Computed values

PBEsol gives CdMgZn2O4 (Pm) an atomic volume of 13 Å3/atom.

PBE predicts that MoWS2Te2 (P3m1) has a calculated largest E_g near the Fermi energy of 0.483 eV and a calculated energy separation between the highest filled and lowest empty states of 0.483 eV.

PBE gives a (100)-oriented surface of Pb4S2SeTe (C2/m) (14.1-Å-thick slab) (remark: doubtful: it includes the strain energy of another functional's geometry) a γ_surf of 0.3 J m-2.

LDA gives In4Sb2AsP (P-42m) (remark: doubtful: it includes the strain energy of another functional's geometry) a heat of formation of -0.1 eV atom⁻¹.

PBEsol predicts that As substituting for S in Pb3S2Se (I4/mmm) (1 in 10) has a calculated energy separation between the highest filled and lowest empty states of 0.000 eV.

PBEsol predicts that Pb2Au4As2PSb (Cm) has an average distance from P to its 4 nearest neighbors of 2.323 Å and an average distance from As to its 4 nearest neighbors of 2.438 Å.

PET-OMat-S (machine-learned potential) predicts that InNiPdSb (Pmn2_1) has an atomic volume of 19 Å3/atom.

r²SCAN gives a freestanding sheet of nickel thiogallate an electron affinity of 3.8 eV.

PBE0 predicts that Ge substituting for In (site 3 of 3) in In3GaS6 (R3) (1 in 9) (remark: doubtful) has a calculated largest E_g near the Fermi energy of 0.493 eV, a calculated energy separation between the highest filled and lowest empty states of 0.000 eV, a total magnetic moment per cell of 0.500 μB and a maximum site-projected spin moment of 0.111 μB.

PET-OMat-S (machine-learned potential) predicts that GaAlAsBi (R3m) has an atomic volume of 29 Å3/atom.

r²SCAN gives lanthanum scandium oxide (P3m1) an atomic volume of 14 Å3/atom. When LaScO3 (Pnma) is measured, the volume is 13.31 Å³/atom (diffraction).

PBE predicts that a (11-20)-oriented surface of Si2CGe (P3m1) (6.9-Å-thick slab) has an average nearest-neighbor distance ⟨d_NN⟩ of 2.000 Å, a slab thickness between the outermost nuclei of 6.825 Å and a smallest interatomic separation of 1.827 Å.

PBE gives Mg substituting for Na in NaCu3TiSe4 (P-43m) (1 in 4) an a of 5.893 Å, a mean dopant-site bond length (CN = 4) of 2.599 Å and a change in cell volume per atom of -1.208 %.

PW91 predicts that a (11-20)-oriented surface of silver bismuth disulfide (R-3m) (8.1-Å-thick slab) (remark: doubtful: it includes the strain energy of another functional's geometry) has a γ_surf of 0.3 J m-2.

vdW-DF-C09 gives As substituting for Se in Pb3SSe2 (I4/mmm) (1 in 10) (remark: doubtful: it includes the strain energy of another functional's geometry) a substitution energy of 1.8 eV.

PBEsol predicts that the (010) surface of orthorhombic NiGe (Pnma) (6.9 Å film) has an average nearest-neighbor distance ⟨d_NN⟩ of 2.315 Å, a slab thickness between the outermost nuclei of 5.155 Å and a smallest interatomic separation of 2.302 Å.

PBE gives neutral antisite As on the Ga sublattice (AsGa) in GaIn2SbAs2 (P3m1) (24-atom supercell) a mean outward NN displacement Δr around the defect of 0.090 Å and a displacement d_max of the most displaced host atom of 0.110 Å.

PBE+D3(BJ) predicts that AlInGa6P4As4 (P1) has a hole effective mass (harmonic mean over directions) of 0.142 m₀ and an energy relative to the composition-weighted average of InGa3P2As2 and AlGa3P2As2 in their Cm forms of 1.117 meV/atom.

PBE+D3(BJ) gives Sn2TiS6 (C2/m) an atomic volume of 21 Å3/atom.

LDA gives a (11-20)-oriented surface of SnGeSTe (R3m) (4.2-Å-thick slab) a calculated bandgap energy of 0.9 eV.

HSE03 predicts that a freestanding sheet of vanadium(IV) selenide (P-3m1) (4-layer stack) (remark: not the ground state) has a calculated bandgap energy of 0.0 eV.

LDA gives In2ScGaO6 (R3) (remark: doubtful: it includes the strain energy of another functional's geometry) a heat of formation of -2.4 eV atom⁻¹.

PBEsol gives a freestanding sheet of Sc2Sb2Se3Te3 (remark: doubtful) a valence band maximum below the vacuum level of 5.4 eV.

r2SCAN+rVV10 gives Hf2ZrSe3Te3 (Cm) an atomic volume of 28 Å3/atom.

PBE gives WHfO4 (P-421m) a heat of formation of -2.5 eV atom⁻¹.

PBEsol predicts that a (10-11)-oriented surface of Ca2P (R-3m) (10.6-Å-thick slab) has a γ_surf of 0.6 J m-2.

r2SCAN+rVV10 gives a neutral N interstitial in YScGaN3 (P3m1) (under -3% of biaxial strain in the (0001) plane, 24-atom cell) a calculated energy separation between the highest filled and lowest empty states of 0.000 eV.

rigid-ion Morse (force field) predicts that magnesium metatitanate (C2/m) (remark: doubtful: it relaxed to a cell whose proportions differ from the given one's by over 8%) has an atomic volume of 12 Å3/atom. Measurements on MgTiO3 (R-3) find a volume of 10.25 Å³/atom (diffraction).

r²SCAN predicts that the (110) surface of NaLiCl2 (P4/mmm) (10.7 Å film) (remark: doubtful: it includes the strain energy of another functional's geometry) has a γ_surf of 0.2 J m-2.

PBEsol predicts that disilicon carbide (Fd-3m) has an a of 8.061 Å, a crystallographic density D_x of 3.458 g/cm^3, an average nearest-neighbor distance ⟨d_NN⟩ of 2.037 Å and a smallest interatomic separation of 2.037 Å.

PBE predicts that C substituting for N (site 5 of 6) in Ga2AlN3 (P3m1) (16.7% C) (remark: doubtful) has a total magnetic moment per cell of 0.210 μB and a maximum site-projected spin moment of 0.094 μB.

PBEsol gives GaIn2AlAs2Sb2 (Pmm2) an atomic volume of 28 Å3/atom.